Calculated properties

Formula & Space group & experiment & Theory & Remark & Result \\
\hline
rock-salt CaS & Fm-3m & - & revPBE+D3 & of the electrons alone, at long wavelengths & refractive index 2.24; birefringence 0.000 \\
B2 MgAg & Pm-3m, no. 221 & formation enthalpy -36.9 kJ/mol (at 273 K, by solution calorimetry) & r²SCAN+rVV10 & - & formation energy -0.20 eV per atom \\
orthorhombic caesium lead bromide & - & bulk modulus 15.5 GPa & RPBE & - & bulk modulus 14 GPa \\
LiFePO4 & Pnma & - & PBEsol+U & on the crystal relaxed again in that, with a U of 3.5 eV on Fe & electronic permittivity 3.24 \\
chalcopyrite cadmium silicon diphosphide & - & - & r²SCAN-L & without LO-TO splitting & highest zone-center phonon 470 cm⁻¹ \\
ilmenite magnesium titanium trioxide & - & - & revTPSS & - & isotropic shear modulus 90.0 GPa; isotropic Young's modulus 230 GPa; isotropic Poisson's ratio 0.277; elastic constant C11 328 GPa; elastic constant C12 140 GPa; elastic constant C13 89.9 GPa \\
L12 Cu3Au & - & a = 3.748 Å (L1_2, 298 K) & r²SCAN & - & lattice constant a 3.732 Å \\
Na3AlF6 & P21/c & a = 5.414 Å (monoclinic alpha phase, 295 K, P21/n setting, diffraction, on the paper's own axes) & PBEsol & - & lattice constant a 5.401 Å; lattice constant b 5.615 Å; lattice constant c 9.455 Å; cell angle β 124.68 degrees \\
yttrium hexaboride & Pm-3m, no. 221 & - & r²SCAN+rVV10 & - & elastic constant C33 486 GPa; elastic constant C44 39.2 GPa; elastic constant C66 39.2 GPa \\
BaTe4O9 & C2/c, no. 15 & - & PBE+D3 & - & formation energy -1.40 eV per atom \\
alpha-calcium difluoride & - & static permittivity 6.7 (fluorite, at 640 kHz) & HSE06 & - & static dielectric constant 7.7 \\
RbBa2P5O15 & Pc, no. 7 & volume 14.94 Å³/atom (173 K, diffraction) & PBE & - & volume 15.9 Å³ per atom \\